[DFT (r2SCAN)] TaVNb2O10 (Cm): atomic volume = 13.3 Å³ per atom
[MACE-MPA-0 (machine-learned potential)] Zn₂HfSnO₆ (zinc hafnium tin oxide) (R3): atomic volume = 11.9 Å³ per atom
[GFN1-xTB (tight binding)] In₉Al₂GaN₁₂ (indium aluminum gallium nitride) (P31m): atomic volume = 16.1 Å³ per atom
[DFT-LDA] FeI2 (P-3m1): atomic volume = 28.0 Å³ per atom
[SevenNet-l3i5 (machine-learned potential)] cesium strontium bromide (CsSrBr₃) (Pnma): atomic volume = 42.2 Å³ per atom
[DFT (PBE)] Al₂InF₉ (aluminum indium fluoride) (P-3m1): atomic volume = 14.1 Å³ per atom
[MACE-MPA-0 (machine-learned potential)] InGaAs₂ (indium gallium arsenide) (P3m1): atomic volume = 26.9 Å³ per atom
[SevenNet-0 (machine-learned potential)] rock-salt LaAs (Fm-3m): atomic volume = 29.5 Å³ per atom; vs experimental value: volume 29.09 Å³/atom (diffraction)
[MEAM (force field)] delta-Ni₂Al₃: atomic volume = 14.0 Å³ per atom
[DFT (PBEsol)] fcc copper: atomic volume = 11.5 Å³ per atom; vs experimental value: volume 11.81 Å³/atom (diffraction)
[DFT (PBE)] Sn₃PbSeS₃ (P4/mmm): atomic volume = 26.2 Å³ per atom
[vdW-DF-C09] YBi₂SbS₆ (Cm): atomic volume = 24.9 Å³ per atom
[MACE-MPA-0 (machine-learned potential)] Au₅Ag intermetallic (C2/m): atomic volume = 18.0 Å³ per atom
[PET-OMat-S (machine-learned potential)] Ta3Nb3C2N4 (C2): atomic volume = 11.8 Å³ per atom
[PBE+D3(BJ)] InAlSe2Te (Cm): atomic volume = 25.5 Å³ per atom
[DFT (PBE)] potassium fluoride (KF) (Fm-3m): atomic volume = 19.8 Å³ per atom; vs experimental value: volume 19.11 Å³/atom (diffraction)
[PET-MAD-S 1.6 (machine-learned potential)] bcc potassium: atomic volume = 75.4 Å³ per atom; vs experimental value: volume 72.23 Å³/atom (78 K, diffraction)
[PET-MAD-S 1.6 (machine-learned potential)] Na₄H₃F (Pm-3m): atomic volume = 13.0 Å³ per atom
[vdW-DF-cx] CdI2-type magnesium iodide (P-3m1): atomic volume = 34.1 Å³ per atom; vs experimental value: volume 34.18 Å³/atom (150 K, diffraction)
[rev-vdW-DF2] Mo₄SOSe₃Te₃ (Pm): atomic volume = 21.3 Å³ per atom
[Stillinger-Weber (force field)] Zn₂CdS₃ (zinc cadmium sulfide) (Cmc2₁): atomic volume = 21.4 Å³ per atom
[DFT (PBEsol)] ZrN (P63/mmc): atomic volume = 11.8 Å³ per atom; vs experimental value: ZrN (Fm-3m): volume 11.99 Å³/atom (diffraction)
[Stillinger-Weber (force field)] hawleyite (cadmium sulfide): atomic volume = 24.8 Å³ per atom; vs experimental value: volume 24.81 Å³/atom (diffraction)
[DFT (PBEsol)] dhcp cobalt: atomic volume = 10.4 Å³ per atom; vs experimental value: Co (Fm-3m): volume 11.13 Å³/atom (diffraction)
[PET-OMat-S+D3(BJ) (machine-learned potential)] GeSSe (P3m1): atomic volume = 21.2 Å³ per atom
[PBE+D3(BJ)] HfZrP₂Cl₂ (Pm): atomic volume = 22.8 Å³ per atom
[DFT (r2SCAN)] InAg2AuO2 (P21/m): atomic volume = 19.0 Å³ per atom
[DFT (PBE)] potassium phosphide (K₃P) (P6₃/mmc): atomic volume = 36.1 Å³ per atom
[PET-OMAD-S (machine-learned potential)] Ge₂SnN₄ (Pm): atomic volume = 13.5 Å³ per atom
[MACE-MPA-0 (machine-learned potential)] Zr4InGa (P-6m2): atomic volume = 21.2 Å³ per atom
[MEAM (force field)] MoPt2-type VNi₂ (remark: doubtful: it relaxed to a cell whose proportions differ from the given one's by over 8%): atomic volume = 12.1 Å³ per atom; vs experimental value: volume 11.57 Å³/atom (diffraction)
[r²SCAN+rVV10] Ge2STe (P21/m): atomic volume = 24.6 Å³ per atom